Simulation summary

[DFT (r2SCAN)] hexagonal Mn3Sn (No. 194): highest magnetic moment on any atom = 3.90 Bohr magnetons, magnetisation μ_0M = 0.00 T, abs((N_↑ − N_↓)/(N_↑ + N_↓)) at E_F = 0.00 %, min(E_non-FM) − E_FM = -37 meV per magnetic atom; vs lab value: ordered moment = 3 μB (hexagonal, AB-stacked breathing kagome, for Mn, neutron diffraction)
[DFT (r2SCAN)] ZnSc5Nb6O24 (No. 1): highest magnetic moment on any atom = 0.11 Bohr magnetons
[r²SCAN+rVV10] Mg3VS4 (No. 166): highest magnetic moment on any atom = 2.31 Bohr magnetons, magnetisation μ_0M = 0.00 T, min(E_non-FM) − E_FM = -280 meV per magnetic atom
[r²SCAN+rVV10] LiNi6I12Br (No. 148): highest magnetic moment on any atom = 1.36 Bohr magnetons, magnetisation μ_0M = 0.00 T, min(E_non-FM) − E_FM = -111 meV per magnetic atom
[r²SCAN+rVV10] rock salt nickel oxide: highest magnetic moment on any atom = 1.57 Bohr magnetons, magnetisation μ_0M = 0.00 T, min(E_non-FM) − E_FM = -172.8 meV per magnetic atom; vs lab value: ordered moment = 1.9 μB (for Ni)
[r²SCAN+U] AgCrO4 (Cmcm): highest magnetic moment on any atom = 0.39 Bohr magnetons, magnetisation μ_0M = 0.00 T, min(E_non-FM) − E_FM = -48 meV per magnetic atom
[r²SCAN+rVV10] HgNb2S4 (No. 166) (remark: the magnetic order is undecided): highest magnetic moment on any atom = 0.30 Bohr magnetons, magnetisation μ_0M = 0.09 T, abs((N_↑ − N_↓)/(N_↑ + N_↓)) at E_F = 52 %, min(E_non-FM) − E_FM = 1 meV per magnetic atom
[DFT (r2SCAN)] Sc2Zr10Ga4C7Br (No. 160) (remark: the magnetic order is undecided): highest magnetic moment on any atom = 0.49 Bohr magnetons, magnetisation μ_0M = 0.03 T, abs((N_↑ − N_↓)/(N_↑ + N_↓)) at E_F = 6 %, min(E_non-FM) − E_FM = 0.0 meV per magnetic atom
[DFT (r2SCAN)] Ni3Sb (No. 115) (remark: the magnetic order is undecided): highest magnetic moment on any atom = 0.36 Bohr magnetons, magnetisation μ_0M = 0.00 T, abs((N_↑ − N_↓)/(N_↑ + N_↓)) at E_F = 0.00 %, min(E_non-FM) − E_FM = -2 meV per magnetic atom
[DFT (r2SCAN)] 9R-BaRuO3 (R-3m) (remark: the magnetic order is undecided): highest magnetic moment on any atom = 0.87 Bohr magnetons, magnetisation μ_0M = 0.11 T, abs((N_↑ − N_↓)/(N_↑ + N_↓)) at E_F = 93 %; vs lab value: BaRuO3 (3C cubic perovskite, Pm-3m): saturation moment per atom = 0.16 μB
[DFT (r2SCAN)] W3Tc7CoSi5 (No. 160): highest magnetic moment on any atom = 1.06 Bohr magnetons, magnetisation μ_0M = 0.02 T, abs((N_↑ − N_↓)/(N_↑ + N_↓)) at E_F = 16 %, min(E_non-FM) − E_FM = 20 meV per magnetic atom
[DFT (r2SCAN)] FePd3 (P4/mmm) (remark: the magnetic order is undecided): highest magnetic moment on any atom = 3.36 Bohr magnetons, magnetisation μ_0M = 0.00 T, abs((N_↑ − N_↓)/(N_↑ + N_↓)) at E_F = 0.00 %, min(E_non-FM) − E_FM = -1 meV per magnetic atom; vs lab value: FePd3 (Cu3Au type, Pm-3m): ordered moment = 2.86 μB (for Fe); FePd3 (phase not stated): saturation moment per atom = 1.09 μB (atomically ordered, extrapolated to 0 K and infinite field, magnetic induction)
[r²SCAN+U] Cs2LiCeF6 (No. 225) (remark: the magnetic order is undecided): highest magnetic moment on any atom = 0.94 Bohr magnetons, magnetisation μ_0M = 0.07 T, min(E_non-FM) − E_FM = 0.0 meV per magnetic atom
[DFT (r2SCAN)] CuTiRuO6 (Pna21): highest magnetic moment on any atom = 1.17 Bohr magnetons, magnetisation μ_0M = 0.13 T, min(E_non-FM) − E_FM = -130 meV per magnetic atom
[DFT (r2SCAN)] OsIr3Al5 (No. 107) (remark: the magnetic order is undecided): highest magnetic moment on any atom = 0.26 Bohr magnetons, magnetisation μ_0M = 0.00 T, abs((N_↑ − N_↓)/(N_↑ + N_↓)) at E_F = 0.00 %, min(E_non-FM) − E_FM = 0.0 meV per magnetic atom
[DFT (r2SCAN)] Co6GeSi (No. 59): highest magnetic moment on any atom = 1.84 Bohr magnetons, magnetisation μ_0M = 1.14 T, abs((N_↑ − N_↓)/(N_↑ + N_↓)) at E_F = 52 %, min(E_non-FM) − E_FM = 89 meV per magnetic atom